First-principles data

## AlAs (Cmcm)
WC results
calculated energy band gap: 0.00 eV
observed: AlAs (F-43m): band gap = 2.16 eV (298 K)

## Sr<sub>8</sub>SnPbO<sub>12</sub> (R-3), uniaxially strained by -2% along [11-20]
DFT (PBEsol) results
calculated energy band gap: 2.45 eV

## Sc<sub>4</sub>AuAg<sub>2</sub>In (R-3m)
HSE06 hybrid DFT results
calculated energy band gap: 0.00 eV

## C4H6O2S2 (P-1), at 1.5 GPa
r2SCAN+rVV10 results
calculated energy band gap: 2.60 eV

## Y<sub>4</sub>RuNi<sub>3</sub> (I4/mmm), I4/mmm ordering, 42% unlike pairs
WC results
calculated energy band gap: 0.00 eV

## monoclinic Y<sub>2</sub>O<sub>3</sub>, at 5 GPa
WC results
calculated energy band gap: 4.01 eV
observed: Y2O3 (cubic bixbyite, Ia-3) at ambient pressure: optical gap = 5.71 eV (powder, diffuse reflectance)

## Mg<sub>2</sub>NiAl (P6<sub>3</sub>/mmc), +1.5% [1-100] uniaxial strain, lateral dimensions fixed
r2SCAN meta-GGA results
calculated energy band gap: 0.00 eV

## Sc<sub>2</sub>P<sub>2</sub>Se<sub>3</sub>Te<sub>3</sub> (Pm), at 4 GPa
SCAN results
calculated energy band gap: 0.25 eV

## NbSeS (P-3m1), P-3m1 ordering, 25% unlike pairs
r2SCAN+D3(BJ) results
calculated energy band gap: 0.00 eV

## L12 Pt<sub>3</sub>Al
vdW-DF3-opt2 results
calculated energy band gap: 0.00 eV

## B-Ta<sub>2</sub>O<sub>5</sub>, uniaxially strained by +2.25% along [100]
evGW0@r2SCAN results
calculated energy band gap: 4.70 eV
observed: Ta2O5 (phase not stated): band gap = 4.0 eV (n-type)

## C<sub>2</sub>H<sub>14</sub>F<sub>4</sub>O<sub>5</sub>TeZr (P-1)
SCAN+rVV10 results
calculated energy band gap: 4.51 eV

## CuPS3 (P42/mnm)
HSE06 hybrid DFT results
calculated energy band gap: 2.20 eV
observed: band gap = 2.2 eV (298 K, UV-vis diffuse reflectance)

## Sc<sub>3</sub>As<sub>2</sub>Te (P6<sub>3</sub>/mmc)
HSE06 hybrid DFT results
calculated energy band gap: 0.00 eV

## Sr2PtAg (R3m)
optB86b-vdW results
calculated energy band gap: 0.00 eV

## HfSi<sub>6</sub>C<sub>7</sub> (Imm2)
evGW0@r2SCAN results
calculated energy band gap: 1.57 eV